First-principles data

According to GGA-PBEsol, rhombohedral indium gallium oxide InGaO3 (No. 148) has an a of 5.242 Å, a unit-cell edge length c of 14.12 Å, a density ρ of 6.898 g/cm^3, a mean NN distance of 1.988 Å, a minimum first-shell distance around O of 1.958 Å and a maximum first-shell O–neighbour separation r_max of 2.277 Å. At the AM05 level, orthorhombic zirconium tungsten nitride ZrWN2 (No. 44) (remark: doubtful) shows a density of states N(E) averaged over approximately EF ± 0.2 eV of 0.047 states/eV per atom. At the r2SCAN meta-GGA level, a sheet of GeBi2Te4 shows a calculated Eg of 1.2 eV. At the PET-MAD-S 1.6 (machine-learned potential) level, Hf2Ta3C5 (C2/m) (remark: without LO-TO splitting) shows a highest-frequency Γ mode without LO–TO splitting of 613 cm-1. At the GGA-PBEsol level, hexagonal tungsten rhenium selenide WReSe4 (No. 187) shows a total magnetic moment per atom of 0.0 μ_B/atom. According to GGA-PBEsol, cubic calcium lanthanum nickel sulfide CaLaNi2S6 (No. 225) has a density ρ of 4.530 g/cm^3, a mean NN distance of 2.423 Å, an a of 8.949 Å and an avg. NN distance at the S site (2 neighbors) of 2.237 Å. At the LDA (VWN) level, TiVGe2 (Pmmm) (at 1.5 GPa) shows a density of states N(E) averaged over approximately EF ± 0.2 eV of 0.724 states/eV per atom. At the vdW-DF2 level, hexagonal zirconium molybdenum sulfide ZrMoS4 (No. 187) (biaxially strained by +2% in the (0001) plane) shows a calculated Eg of 0.0 eV. At the HSEsol level, tetragonal In2SbAs (No. 115) (P-4m2 chemical order, 67% hetero-pairs) (remark: doubtful: it includes the strain energy of another functional's geometry) shows an E − E(Pmm2 ordering) of 2.444 meV/atom. According to r2SCAN meta-GGA, marcasite-type RuSb2 has a maximum first-shell Ru–neighbour separation r_max of 2.661 Å. According to GGA-PBEsol, Al3AgSn (Cm) (at 10 GPa) has an atomic volume of 17 Å^3/atom. At the GGA-PBEsol level, orthorhombic Na6Cl5I (No. 65) (biaxially strained by +1% in the (001) plane) shows an a of 5.850 Å, a b lattice parameter of 17.34 Å, a unit-cell edge length c of 5.761 Å, a density ρ of 2.513 g/cm^3, a mean NN distance of 2.814 Å and a minimum first-shell distance around I of 2.880 Å. At the GFN1-xTB (tight binding) level, trigonal MoSSe (No. 164) (remark: doubtful: it relaxed to a cell whose proportions differ from the given one's by over 8%) shows an atomic volume of 19 Å^3/atom. According to revPBE, CuInC2O6 (R-3) (remark: doubtful) has an average electron effective mass of 0.74 m0. According to rVV10, orthorhombic VAsCl (No. 38) (under biaxial strain of -4.5% in the (100) plane, other dimensions fixed) (remark: doubtful: the cell may not be fully relaxed) has a total magnetic moment per atom of 0.0 μ_B/atom. At the r²SCAN+rVV10 level, trigonal SnGeSe4 (No. 164) (-2.4% uniaxial deformation along [0001]) shows a calculated Eg of 0.2 eV. At the GGA-PBEsol level, tetragonal ZrHfSi2O8 (No. 119) (biaxially strained by -1.5% in the (110) plane) shows a calculated Eg of 4.8 eV. According to DFT-LDA, tetragonal indium sulfide InS (No. 140) (-2.25% axial strain along [110] at fixed cross-section) has an energy difference ΔE with respect to the unstrained lattice of 2.186 meV/atom and a uniaxial stress (tension positive) of -1.268 GPa. At the GGA-PBEsol level, cubic Ru2TaSn intermetallic (No. 225) (in the Ru2FeSn lattice) shows a mean NN distance of 2.662 Å and an avg. NN distance at the Ta site (8 neighbors) of 2.662 Å. At the GGA-PBE level, beta-Ni3Sb shows an atomic volume of 13 Å^3/atom. When Ni3Sb (Pmmn) is measured, the volume is 13.02 Å³/atom (diffraction). According to GGA-PBEsol, trigonal tantalum chromium ruthenium nitride TaCrRu2N4 (No. 156) has a total magnetic moment per atom of 0.2 μ_B/atom. According to GGA-PBEsol, Li2MnF5 (C2/c) (-1% uniaxial strain along [010]) (remark: not the ground state) has an a of 10.02 Å, a b lattice parameter of 4.909 Å, a unit-cell edge length c of 7.429 Å, a density ρ of 3.223 g/cm^3, a mean NN distance of 1.872 Å and a minimum first-shell distance around F of 1.839 Å. In experiments on Li2MnF5 (C2/c), a = 10.016, b = 4.948, c = 7.408 Å (on the paper's own axes). According to RPBE, InSc2AlN4 (P-4m2) has a calculated min. direct gap of 1.802 eV. At the GGA-PBE level, trigonal Al3NP2 (No. 156) (remark: without LO-TO splitting) shows a highest-frequency Γ mode without LO–TO splitting of 655 cm-1.